First-principles data

At the r²SCAN+D4 level, orthorhombic Ge₂S (space group Cmcm, No. 63) shows a cell volume per atom of 23.1 A^3/atom.
At the r²SCAN+U level, CaMn4O8 (space group P-1) shows a cell volume per atom of 12.7 A^3/atom.
At the DFT-HSE06 level, orthorhombic Ba₅Sb₂O₂ (space group Pnma, No. 62) shows a cell volume per atom of 35.0 A^3/atom.
According to DFT-r2SCAN, orthorhombic Ni₄SiP (space group Pnma, No. 62) has a cell volume per atom of 10.9 A^3/atom.
According to r²SCANh, tetragonal TiY₄N₅ (space group I4, No. 79) has a cell volume per atom of 13.6 A^3/atom.
According to r²SCAN+rVV10, hexagonal Sn₃Cd₆K₂ (space group P6̄2m, No. 189) has a cell volume per atom of 28.2 A^3/atom.
According to DFT-r2SCAN, Ag2CdSiTe4 (space group I-4) has a cell volume per atom of 31.6 A^3/atom.
At the DFT (LDA) level, Y2Ir2Al (space group Immm) shows a cell volume per atom of 19.2 A^3/atom.
At the r²SCAN0 level, Lu8Y7BiO24 (space group P-3m1) shows a cell volume per atom of 14.7 A^3/atom.
According to DFT-r2SCAN, hexagonal AlCdMg₁₄ (space group P6̄m2, No. 187) has a cell volume per atom of 21.8 A^3/atom.
According to DFT-r2SCAN, tetragonal Ga₃La₅F (space group P4/ncc, No. 130) (no spin) has a cell volume per atom of 27.5 A^3/atom.
According to r²SCANh, Ti15TaO32 (space group P-4m2) has a cell volume per atom of 11.4 A^3/atom.
At the r²SCANh level, monoclinic Zn₇HgCu₁₆Si₈S₃₂ (space group Cm, No. 8) shows a cell volume per atom of 18.1 A^3/atom.
According to DFT-r2SCAN, tetragonal InCu₂BS₄ (space group I4̄, No. 82) has a cell volume per atom of 17.4 A^3/atom.
According to r²SCAN+rVV10, monoclinic UCrSe₄ (space group P2₁/m, No. 11) has a cell volume per atom of 24.6 A^3/atom.
At the r²SCAN+rVV10 level, cubic LaNa₃O₃ (space group Pm3̄m, No. 221) shows a cell volume per atom of 16.3 A^3/atom.
According to HSEsol, rhombohedral Ge₃₈Sb₇NI₈ (space group R3, No. 146) has a cell volume per atom of 22.8 A^3/atom.
At the DFT-r2SCAN level, TbMn2Ge2 (space group I4/mmm) shows a cell volume per atom of 18.1 A^3/atom.
As measured, PbO (Pbcm) has a volume of 19.30 Å³/atom (diffraction). At the r²SCAN+rVV10 level, orthorhombic lead monoxide shows a cell volume per atom of 19.2 A^3/atom.
At the DFT-r2SCAN level, orthorhombic Al₅Cu₅Pr₂ (space group Pmmm, No. 47) shows a cell volume per atom of 16.9 A^3/atom.
According to OFR2, monoclinic Zr₄N₅ (space group C2/m, No. 12) has a cell volume per atom of 13.1 A^3/atom.
At the DFT-r2SCAN level, Cs3SrEu4Mo8O32 (space group F222) shows a cell volume per atom of 15.8 A^3/atom.
At the r²SCAN+rVV10 level, rhombohedral Sn₃AgTe₄ (space group R3̄m, No. 166) shows a cell volume per atom of 29.3 A^3/atom.
According to DFT-r2SCAN, tetragonal Ga₃CuTm (space group I4mm, No. 107) has a cell volume per atom of 17.1 A^3/atom.
According to DFT-r2SCAN, monoclinic In₂₄As₇PO₅₆ (space group C2, No. 5) has a cell volume per atom of 11.3 A^3/atom.
At the DFT-r2SCAN level, cubic Pd₂₁Sc₂P₆ (space group Fm3̄m, No. 225) shows a cell volume per atom of 15.0 A^3/atom.
At the DFT-r2SCAN level, Pr2AlTe (space group Cmcm) shows a cell volume per atom of 31.0 A^3/atom.
At the DFT-HSE06 level, trigonal TiCdTeO₆ (space group P312, No. 149) shows a cell volume per atom of 12.3 A^3/atom.
At the DFT-r2SCAN level, trigonal Cd₄MgO₅ (space group P3m1, No. 156) shows a cell volume per atom of 15.4 A^3/atom.
At the DFT-HSE06 level, monoclinic TaLi₅O₅ (space group C2/m, No. 12) shows a cell volume per atom of 9.7 A^3/atom.
At the DFT-HSE06 level, BiMnO(AsO4) (space group P-1) shows a cell volume per atom of 14.1 A^3/atom.
At the DFT-r2SCAN level, B6P (space group R-3m) shows a cell volume per atom of 8.7 A^3/atom.